Calculated properties

Crystal  Space group  System  Functional  Remark  Result  experiment
1T-NbSe2  P-3m1  Ni substituting for Nb, 1 in 9  HSE  -  density of states within about 0.4 eV of the Fermi energy 0.388 states/eV per atom  -
Sc$_{4}$AgZn  P4/mmm  (101)-oriented surface, thickness t = 9.4 Å  r²SCAN  -  work function φ 3.09 eV  -
AuBi$_{2}$As  R3m  Sn$_\text{Bi}$ defect (site 1 of 2), with 12.5% tin  r²SCAN  -  density of states within about 0.4 eV of the Fermi energy 0.440 states/eV per atom  -
gallium tantalate  I4$_{1}$md  Nb$_\text{Ta}$ defect, 1/8 substitution  GGA-PBEsol  -  calculated width of the largest electronic gap close to E$_{F}$ 2.258 eV; calculated ε(lowest unoccupied) − ε(highest occupied) 2.258 eV  undoped GaTaO4 (P2/c): band gap = 4.61 eV (powder, diffuse reflectance)
HfFeP  Pnma  -  PBEsol+DMFT  -  highest long-lived on-site d-electron moment in the paramagnetic (PM) phase 0.303 Bohr magnetons; highest instantaneous on-site magnetic moment of the d electrons 1.717 Bohr magnetons; quasiparticle mass renormalization 1.329  -
Co$_{4}$AlB  I422  -  PBEsol+SOC  -  density of states within about 0.4 eV of the Fermi energy 1.173 states/eV per atom; maximum atom-resolved spin moment 1.056 Bohr magnetons; magnitude of the largest atomic orbital magnetic moment 0.046 Bohr magnetons  -
Hf$_{2}$Ta$_{2}$CN$_{3}$  P-3m1  -  AM05  -  density of states within about 0.2 eV of the Fermi energy 0.319 states/eV per atom  -
La$_{6}$In$_{2}$GaGe  F222  -  HSE  -  calculated energy gap 0.00 eV  -
Ni$_{4}$GeSi  Pmn2$_{1}$  (100)-oriented surface, thickness t = 5.6 Å  r²SCAN  -  density of states within about 0.2 eV of the Fermi energy 0.630 states/eV per atom  -
Ga$_{2}$Al$_{3}$PSb$_{2}$As$_{2}$  C2  -  LDA  doubtful: it includes the strain energy of another functional's geometry  excess enthalpy over a mechanical mixture of Imm2 Ga$_{2}$Al$_{3}$PAs$_{4}$ and Imm2 Ga$_{2}$Al$_{3}$PSb$_{4}$ 8.983 meV per atom  -
La$_{2}$Ni$_{3}$CuAs$_{4}$  P-4m2  Li$_\text{Cu}$ defect, 1/4 substitution  HSE  doubtful: it includes the strain energy of another functional's geometry  substitutional energy -0.65 eV  -
InSb$_{3}$Se$_{6}$  P2$_{1}$/m  -  GGA-PBEsol  -  enthalpy of formation -0.30 eV atom⁻¹  -
Cr$_{4}$TiSe$_{8}$  P-3m1  Te$_\text{Se}$ defect (4-fold site), 1/16 substitution  GGA-PBEsol  -  substitutional energy 0.64 eV  -
Cu$_{2}$AsSe$_{2}$S  Cmc2$_{1}$  -  r2SCAN+rVV10  doubtful: it includes the strain energy of another functional's geometry  enthalpy of formation -0.19 eV atom⁻¹  -
rubidium metavanadate  Pbcm  (010)-oriented surface, thickness t = 11.3 Å  GGA-PBEsol  -  E$_{vac}$ − E$_{VBM}$ 6.21 eV  -
Ta$_{3}$NbRu$_{2}$  Amm2  -  MACE-MPA-0 (machine-learned potential)  -  polycrystalline transverse sound velocity 2.303 km/s; Θ$_{D}$ (elastic) 302.9 K  -
Ba$_{4}$IrCuZn$_{2}$  P-6m2  (11-20)-oriented surface, thickness t = 11.1 Å  HSEsol  -  calculated energy gap 0.00 eV  -
NiAu$_{4}$Cu$_{2}$  I4/mmm  neutral V$_\text{Ni}$ defect, 28-atom cell, chemical potentials of the pure elements  HSE  doubtful: it includes the strain energy of another functional's geometry  formation energy E$_{f}$ 0.35 eV  -
ScInO3  R3  H substituting for O (site 2 of 2), 1 in 24  r²SCAN  -  total spin moment per cell 1 Bohr magnetons; maximum atom-resolved spin moment 0.169 Bohr magnetons  -
AlB$_{2}$PAs$_{2}$  Imm2  (100)-oriented surface, thickness t = 3.5 Å  r²SCAN  -  surface formation energy 0.81 J m-2  -
TiW$_{2}$Mo$_{4}$Al  R-3m  Ta$_\text{Mo}$ defect (next to 1 Al, 3 Ti and 4 W), 1/16 substitution  r²SCAN  -  a-axis length 4.457 Å; c-axis lattice parameter 21.78 Å; mean distance between the dopant and its 8 nearest neighbours 2.775 Å; ΔV$_{atom}$/V$_{atom}$ 0.529 %  -
PdTeI$_{2}$  -  S$_\text{I}$ defect (2-fold site) in a sheet, with 25% sulfur  HSE  -  calculated width of the largest electronic gap close to E$_{F}$ 0.719 eV; calculated ε(lowest unoccupied) − ε(highest occupied) 0.000 eV  -
HfTi2C2  R-3m  (11-20) surface, 9.4 Å film  r²SCAN  -  work function φ 3.22 eV  -
IrRh3  I4/mmm  (100) surface, 7.6 Å film  HSE  doubtful: it includes the strain energy of another functional's geometry  surface formation energy 2.99 J m-2  -